OFR2 gives orthorhombic BaIr (Cmcm) (remark: doubtful) a mean Fermi velocity ⟨vF⟩ of 3.927 10⁵ m/s.
PBEsol predicts that D019 Fe3Ga (P63/mmc) (+1.5% biaxial strain in the (0001) plane) (remark: doubtful) has an E_strain of 5.474 meV per atom.
HSE06 gives monoclinic Hf₂SnO (Cc) (remark: without LO-TO splitting) a highest-frequency Γ mode without LO–TO splitting of 533 1/cm.
r2SCAN gives ZrMn2Pd9 (P4/mmm) (+2.4% uniaxial strain along [100]) a net magnetization of 0.77 μB/atom.
SG4 predicts that orthorhombic CdPb₄SeTe₄ (Imm2) has a transverse elastic wave velocity in the polycrystal of 1.696 km s⁻¹ and a ΘD (elastic) of 177.6 K.
HSE06 predicts that Cs₂NaScCl₆ double perovskite (-1% (001) biaxial strain) (remark: doubtful) has a hole conductivity effective mass (directional harmonic mean) of 1.723 mₑ.
PBEsol gives monoclinic Pd₅NiGe₄ (Pm) (-0.75% uniaxial strain parallel to [100]) a volume per atom of 15.2 A^3/atom.
AM05 gives MnRh (Pm-3m) (spins parallel) a calculated band gap Eg of 0.00 eV.
r2SCAN gives rhombohedral Ca₂IrZnO₆ (R3) a volume per atom of 11.8 A^3/atom.
r2SCAN gives rhombohedral SbAlO₃ (R3m) a CBM effective mass of 0.41 mₑ.
r2SCAN+D3(BJ)+SOC gives In2W3O12 (Pbcn) (+3% biaxial strain in the (001) plane) a volume per atom of 19.2 A^3/atom. Experimentally, unstrained In2W3O12 (Pbcn) has a volume of 18.38 Å³/atom (diffraction).
PBEsol predicts that tetragonal ordered MnIn₀.₂Al₀.₈ (P4/mmm) has a mean density of states in a window of roughly ±0.2 eV centred on EF of 0.512 states/eV per atom, a spin polarization near EF of -35.72 % and a largest local spin magnetic moment μ_spin of 2.413 μ_B.
PBEsol predicts that triclinic Zn₄Cd₆SeSTe₈ (P1) (+1% (001) biaxial strain) has a CBM effective mass of 0.07 mₑ.
vdW-DF-C09 gives In2Te3 (P3m1) a volume per atom of 36.5 A^3/atom. Experiment gives In2Te3 (F-43m) a volume of 35.18 Å³/atom (diffraction).
rVV10 predicts that CS2 (Pbcn) (at 6 GPa) has a volume per atom of 18.9 A^3/atom.
PBEsol predicts that tetragonal Cu₂FeGaSe₄ (I-42m) has a net magnetization of 0.49 μB/atom.
PBEsol gives trigonal CdMg₇S₅Se₃ (P3m1) a ΔHf of -1.23 eV/atom.
LDA predicts that tetragonal MnSn₂ (I4/mmm) (remark: not the ground state) has a mean density of states in a window of roughly ±0.2 eV centred on EF of 0.901 states/eV per atom, a mean Fermi velocity ⟨vF⟩ of 4.415 10⁵ m/s, a spin polarization near EF of -41.93 % and a largest local spin magnetic moment μ_spin of 3.100 μ_B. As measured, MnSn2 (tetragonal, I4/mcm) has an ordered moment of 2.3 μB (for Mn, neutron diffraction).
PBE+U predicts that cubic Ba₂GdReO₆ (Fm-3m) has a largest local spin magnetic moment μ_spin of 6.880 μ_B.
DD-r2SCANH predicts that trigonal NaGaW₂O₈ (P-3m1) has a calculated band gap Eg of 7.89 eV.
SCAN predicts that tetragonal CaPdCuGa₂ (I-4m2) (at p = 10 GPa) has a mean density of states in a window of roughly ±0.2 eV centred on EF of 0.462 states/eV per atom.
MACE-MPA-0 (machine-learned potential) gives monoclinic Pb₅Se₅O (C2/m) a ΔHf of -0.48 eV/atom.
r2SCAN gives monoclinic SrTaF₇ (P2₁/m) a ΔHf of -3.82 eV/atom.
r2SCAN predicts that Cr3Sn (Pm-3n) has a ΔHf of 0.50 eV/atom.
r2SCAN predicts that orthorhombic Mo₂Ru₃IrCo₂ (Pmm2) (in the Ta₂Ru₃IrCo₂ lattice) has a ⟨dNN⟩ of 2.636 Å and a mean distance between the molybdenum site and the 12 closest atoms of 2.689 Å.
r2SCAN gives hexagonal Cr₂MoVN₄ (P-6m2) a volume per atom of 8.7 A^3/atom.
r2SCAN+D3(BJ)-ATM gives triclinic C₄H₅IN₂O (P-1) (-1.5% (010) biaxial strain) a volume per atom of 11.7 A^3/atom. As measured, unstrained C4H5IN2O (P-1) has a volume of 12.42 Å³/atom (296 K, diffraction).
PBEsol predicts that La5Si2O12 (C2/m) has a volume per atom of 14.1 A^3/atom.
HSE06 gives orthorhombic Sr₂Pt₃Ag₄ (Fmmm) a volume per atom of 20.5 A^3/atom.
r2SCAN predicts that monoclinic SiC (Cm) has a mean density of states in a window of roughly ±0.4 eV centred on EF of 0.163 states/eV per atom.
non-SCC DFTB+LJ (tight binding) gives h-BN (P6₃/mmc) (+0.5% uniaxial strain parallel to [1-100]) a calculated direct band gap of 3.396 eV. When BN (hexagonal (layered), P63/mmc) is measured, the smallest direct gap is 6.42 eV (film, 300 K, photocurrent excitation spectroscopy).
HSE06 gives La2Pd4Ga3Si (P-4m2) a calculated band gap Eg of 0.00 eV.